First-principles data

Task: estimate the DFT-PBEsol result for TiHf2NbO8 (space group Cmm2).
Answer: magnetic moment 0.1 μ_B/atom

Task: estimate the DFT-PBEsol result for CeGdCuO4 (space group Cmcm).
Answer: average volume per atom 13 Å^3/atom

Task: estimate the DFT-r2SCAN result for Ni.
Answer: average volume per atom 11 Å^3/atom
Experimentally, Ni (Fm-3m) has a volume of 10.94 Å³/atom (diffraction).

Task: estimate the DFT-PBE result for Ba2FeTaO6 (space group P4/mmm) (+3% equibiaxial strain in (001), other strain components zero) (remark: not the ground state).
Answer: magnetic moment 0.4 μ_B/atom

Q: What does DFT-PBE give for Ba2TiPbO6 (space group P4/mmm) (pressurized to 2.5 GPa)?
A: The average volume per atom is 14 Å^3/atom.

Task: estimate the PET-OMat-S (machine-learned potential) result for Pd2Cu2InSnBi2 (space group P3m1).
Answer: average volume per atom 21 Å^3/atom

Task: estimate the revTPSS result for BaSnPCl (space group R3m).
Answer: calculated smallest direct gap 1.173 eV

Task: estimate the MACE-MPA-0 (machine-learned potential) result for VSbO5 (space group Amm2) (+6.75% shear strain between [001] and [010]).
Answer: strain-induced change in total energy 1.854 meV/atom and τ 0.795 GPa

Task: estimate the DFT-PBE result for V2NbTa2C5 (space group Cm) (+2.4% shear strain between [100] and [010]).
Answer: calculated electronic band gap 0.0 eV

Task: estimate the SevenNet-l3i5 (machine-learned potential) result for CoNi3Ge2Si2 (space group Pm).
Answer: minimum optical phonon frequency ω_min at the Γ point (imaginary modes negative) 121.1 cm^-1

Q: What does PET-OMat-S+D3(BJ) (machine-learned potential) give for ZnSe (space group P4/nmm)?
A: The average volume per atom is 21 Å^3/atom.
In experiments on ZnSe (F-43m), the volume is 22.76 Å³/atom (diffraction).

Task: estimate the PBE+D3(BJ) result for InGa2Al2Sb5 (space group Imm2).
Answer: orientationally averaged effective hole mass (harmonic average) 0.070 m_0

Q: What does DFT-r2SCAN give for Nb2TiVO8 (space group Cm)?
A: The average volume per atom is 13 Å^3/atom.

Q: What does DFT-PBE give for NbZr2O6 (space group P-3m1)?
A: The formation energy from the elements is -3.0 eV/atom.

Q: What does DFT-PBEsol give for IrNi5Cu2Al8 (space group Cmmm)?
A: The length of lattice vector a is 5.827 Å, the lattice parameter b is 8.213 Å, the cell length c is 8.199 Å, the crystallographic density Dx is 7.013 g/cm^3 and the average nearest-neighbor distance is 2.497 Å.

Task: estimate the DFT-PBE result for a sheet of HfBiCl.
Answer: length of lattice vector a 3.353 Å, average nearest-neighbor distance 2.794 Å, separation of the outermost nuclei along the surface normal 4.243 Å, minimum distance from Hf to its nearest neighbors 2.616 Å and distance from Hf to its farthest first-shell neighbor 2.616 Å